{"formula": "Nb₅WC₃", "sg": "P3m1", "case": "neutral niobium antisite on the tungsten site, 36-atom cell", "xc": "r2SCAN+SOC", "density of states within about 0.4 eV of the Fermi level [states/eV per atom]": 0.389}
{"formula": "orthorhombic AgCNS", "sg": "Pnnm", "xc": "r2SCAN meta-GGA", "lattice constant a [Å]": 6.942, "lattice constant b [Å]": 11.25, "lattice constant c [Å]": 4.107, "density [g/cm³]": 3.438, "mean distance to the nearest neighbour [Å]": 1.541, "mean distance from S to its nearest neighbour [Å]": 1.644, "expt.": "a = 7.043, b = 11.219, c = 4.083 Å (diffraction, on the paper's own axes); AgCNS (C2/c): density 3.746 g/cm³"}
{"formula": "BaLaNO", "sg": "Pca21", "case": "(100) surface, 3.7 Å film", "xc": "HISS", "computed band gap [eV]": 1.51}
{"formula": "ScRuGa", "sg": "P-62m", "case": "neutral vacancy on the gallium sublattice (next to 3 Ru and 6 Sc), 27-atom cell, from the pure elements", "xc": "rMS-RPBEl", "remark": "doubtful: it includes the strain energy of another functional's geometry", "defect formation energy [eV]": 2.07}